DFT (r2SCAN) predicts that IrLa₂O₆ (space group P2₁/c) has a volume of 14.7 Å³/atom.
r²SCAN+rVV10 predicts that Ca₅Sb₃ (space group P6₃/mcm) has a volume of 30.5 Å³/atom. Experimentally, it has a volume of 31.02 Å³/atom (diffraction).
r²SCAN0 gives LuInF6 (space group Fm-3m) a volume of 18.3 Å³/atom.
r²SCAN+U gives BaV10O15 (space group Cmce) a volume of 10.8 Å³/atom. In the lab, it shows a volume of 10.47 Å³/atom (diffraction).
DFT (r2SCAN) gives ordered Hf₀.₂₅Ti₀.₇₅ (space group P6₃/mmc) a volume of 18.6 Å³/atom.
DFT (r2SCAN) predicts that Ba₂PdSr (space group Immm) has a volume of 48.9 Å³/atom.
DFT (r2SCAN) gives Ta3Pd7Au2 (space group I4/mmm) a volume of 15.6 Å³/atom.
r²SCAN+rVV10 gives monoclinic GaTe (space group C2/m) a volume of 30.4 Å³/atom. Experimentally, GaTe (C2/m) has a volume of 29.94 Å³/atom (diffraction).